HSE06 gives Rh on the Co site (site 2 of 3) in trigonal Co₃Pd₅Ni₂ (space group P3m1) (Rh doping level: 16.7%) a largest on-site spin moment of 2.316 μB.
HSE06 gives a (110) slab of CrZn₄ (roughly 13 Å in thickness, a {210} face of the cubic parent, outermost zinc substituted with cadmium) (remark: doubtful: the result may have an error that comes from the set-up or the analysis) a largest on-site spin moment of 3.900 μB.
PBE0 predicts that monoclinic BaCuCrS₃ (space group P2₁/m) has a largest on-site spin moment of 2.997 μB.
HSE06 predicts that a (010)-oriented monoclinic Cr₂Ag₂SbS₆ surface (space group C2/m) (16.1 Å thin film) has a largest on-site spin moment of 2.897 μB.
r²SCAN+D3(BJ) gives a sheet of PbMnBr4 (space group P2/m) (2 layers) a largest on-site spin moment of 4.626 μB.
r²SCAN+rVV10 predicts that a 2D sheet of Ca₂MnBr₆ has a largest on-site spin moment of 4.632 μB.
PBEsol predicts that cubic RbKMnF₆ (space group F-43m) has a largest on-site spin moment of 2.488 μB.
WC predicts that a (10-11)-oriented rhombohedral NiSnO₃ surface (space group R-3) (8.6 Å thin film) has a largest on-site spin moment of 1.556 μB.
optPBE-vdW gives neutral interstitial O in tetragonal Sr₄RuFe₃O₁₂ (space group P4/mmm) (periodic cell with 40 atoms) (remark: doubtful) a largest on-site spin moment of 3.203 μB.
r²SCAN+rVV10 gives tetragonal Rb₃MnH₅ (space group I4/mcm) (remark: not the ground state) a largest on-site spin moment of 3.735 μB.
HSE12 predicts that rhombohedral V₃CoGaSe₈ (space group R3m) has a largest on-site spin moment of 1.738 μB.
r²SCAN gives Ce2Pd2In (space group P4/mbm) a largest on-site spin moment of 0.819 μB.
BEEF-vdW gives a (010)-oriented monoclinic UAg₂Tl₂Se₄ surface (space group C2/m) (6.3 Å thin film) a largest on-site spin moment of 1.194 μB.
HSE06+D3(BJ) predicts that a 2D sheet of monoclinic VSn₃SSe₇ (space group Cm) (2-layer stack) has a largest on-site spin moment of 1.429 μB.
r²SCAN gives monoclinic RbCaVI₄Cl₂ (space group C2) a largest on-site spin moment of 1.947 μB and a ΔH_mix relative to RbCaVCl₆ (P312) and RbCaVI₆ (P312) of -24.71 meV per atom.
r²SCAN gives hexagonal K₂UF₆ (space group P-62m) a largest on-site spin moment of 1.699 μB.
TM predicts that the (100) surface of K2MnI5 (space group I4mm) (4.2 Å film) has a largest on-site spin moment of 3.844 μB.
PBEsol gives a (11-20)-oriented trigonal NaFeO₆I surface (space group P312) (7.5 Å thin film) a largest on-site spin moment of 3.821 μB.
HISS gives the (100) surface of Fe5Co3 (space group I4/mmm) (5.9 Å film) a largest on-site spin moment of 3.271 μB.
HSE06 gives Mo on the Cd site in stannite Cu₂CdSnTe₄ (substituted fraction x = 1/4) a largest on-site spin moment of 1.820 μB.
HSE06 gives tetragonal Gd₂O₂Te (space group I4/mmm) a largest on-site spin moment of 6.850 μB.
r²SCAN predicts that Rb on the Ba site in rhombohedral Ba₂TlNbO₆ (space group R-3) (substituted fraction x = 1/8) has a largest on-site spin moment of 0.053 μB.
revM06 gives Sr on the Rb site in rhombohedral Rb₂K₂CdP₂ (space group R-3m) (substituted fraction x = 1/8) a largest on-site spin moment of 0.020 μB.
r²SCAN gives monoclinic CuMnBiSe₃ (space group P2₁/m) (remark: not the ground state) a largest on-site spin moment of 4.447 μB.
AM05 gives As on the O site (next to 6 Sr) in cubic ordered Ba₀.₂₅Sr₀.₇₅O (space group Pm-3m) (substituted fraction x = 1/16) (remark: doubtful: differences from other cells or methods may come from unequal k-meshes, smearings or other settings) a largest on-site spin moment of 0.300 μB.
TM predicts that MnHg15S16 (space group I-43m) has a largest on-site spin moment of 4.233 μB.
HSEsol gives tetragonal spinel ZnV₂O₄ (remark: not the ground state) a largest on-site spin moment of 1.643 μB. In experiments on it, the ordered moment is 0.65 μB (for V, 1.8 K, neutron powder diffraction).
r²SCAN predicts that orthorhombic NiVO₄ (space group Imma) has a largest on-site spin moment of 0.880 μB.
HSE06 predicts that Mn2Hf2ZrS8 (space group C2) has a largest on-site spin moment of 4.498 μB and a ΔH_mix relative to Mn₂Zr₃S₈ (C2/m) and Mn₂Hf₃S₈ (C2/m) of -0.933 meV per atom.
r²SCAN predicts that S on the F site in rhombohedral SrMnF₆ (space group R-3m) (substituted fraction x = 1/24) has a largest on-site spin moment of 2.611 μB.
DD-PBE0 predicts that F on the O site (1-fold site) in trigonal RbInMo₂O₈ (space group P-3m1) (substituted fraction x = 1/24) (remark: doubtful: differences from other cells or methods may come from unequal k-meshes, smearings or other settings) has a largest on-site spin moment of 0.471 μB.
HSE06 gives DyFe4Cu3O12 (space group Im-3) a largest on-site spin moment of 4.921 μB.